Computed values

Experimentally, WS2 (P63/mmc) has a highest zone-centre phonon of 438 cm⁻¹ (at 300 K, by infrared reflectance, on a pressed pellet). With rev-vdW-DF2, we obtain for tungstenite (WS2) (P63/mmc) (remark: without LO-TO splitting) a highest zone-center phonon of 432 cm-1.
With HSE, we obtain for InCo2Mn (Fm-3m) (remark: doubtful; without LO-TO splitting) a highest zone-center phonon of 220 cm-1.
With MACE-MPA-0 (machine-learned potential), we obtain for RuPtTi2Si2 (Pmn21) (remark: without LO-TO splitting) a highest zone-center phonon of 394 cm-1.
Calculations on Nb2SnSrO8 (C2/m) with r²SCAN (remark: without LO-TO splitting) yield a highest zone-center phonon of 908 cm-1.